Computed values

| formula | space group | case | theory | volume per atom [A^3/atom] | measured |
|---|---|---|---|---|---|
| Ca2ZnNi2 | C2/m | - | PBEsol | 18.4 | - |
| TaAu3 | P4/mmm | - | r2SCAN | 17.4 | - |
| tetragonal Nb-Pd-Zn compound NbPd₃Zn₂ | P4/mmm, No. 123 | - | r2SCAN | 14.6 | - |
| ZrTiB4 | P6/mmm | 1 + 1 superlattice | PET-OMat-S (machine-learned potential) | 9.4 | - |
| CoAsO4 | C2/m | +2.4% biaxial strain in the (100) plane | r2SCAN+D3(BJ) | 10.6 | - |
| rhombohedral AlB₄N₅ | R3m, No. 160 | ε_biax = +0.5% in the (0001) plane | r2SCAN | 6.8 | - |
| cubic Ba-Na-In compound Ba₂NaIn | Fm3̄m, No. 225 | - | HSE06 | 42.5 | - |
| monoclinic CdHg₂STe₂ | Cm, No. 8 | - | PET-MAD-S 1.6 (machine-learned potential) | 32.0 | - |
| hexagonal YSH | P6₃/mmc, No. 194 | ε_biax = -2% in the (112̄0) plane | PET-OMat-S (machine-learned potential) | 14.7 | - |
| orthorhombic Hf-Sc-Co compound HfSc₃Co₂ | Fmm2, No. 42 | - | SevenNet-0 (machine-learned potential) | 18.5 | - |
| Rb4SSe | P4/mmm | - | vdW-DF-cx | 40.2 | - |
| SbI3Br2Cl6 | P-1 | at 4.5 GPa | r2SCAN+D3(BJ) | 26.4 | - |
| B19 PtTi | - | ε_biax = +1% in the (001) plane | HSE06 | 15.5 | unstrained PtTi (Pm-3m): volume = 16.26 Å³/atom (diffraction) |
| monoclinic Pt-Rh-Cu compound PtRhCu₁₀ | C2/m, No. 12 | - | N12 | 12.1 | - |
| MgCu2SiSSe3 | Cm | - | LDA | 20.2 | - |
| GaAl2P3 | I-4m2 | at 2 GPa | LDA | 19.7 | - |
| orthorhombic CdCu₂SiS₂Se₂ | Fmm2, No. 42 | under 2 GPa pressure | PBEsol+D3 | 19.6 | - |
| tetragonal MgBa₂S₂Cl₂ | I4/mmm, No. 139 | - | PBEsol | 26.9 | - |
| cubic BaZrO3 | Pm-3m | - | r2SCAN0 | 14.7 | volume = 14.73 Å³/atom (diffraction) |
| orthorhombic ordered Sr₀.₅Ca₀.₅Mg₂AlSn | Amm2, No. 38 | - | HSE06 | 26.0 | - |
| tetragonal MgGeBi₂ | I4̄2d, No. 122 | - | HSE06 | 34.2 | - |
| trigonal Ba₂SH₂ | P3̄m1, No. 164 | under 1.5 GPa pressure | r2SCAN | 24.9 | - |
| RbBC | P63/mmc | - | LAK | 13.2 | - |
| monoclinic Cu₂SiS₃ | Cc, No. 9 | ε_biax = -1.5% in the (001) plane | r2SCAN | 17.1 | - |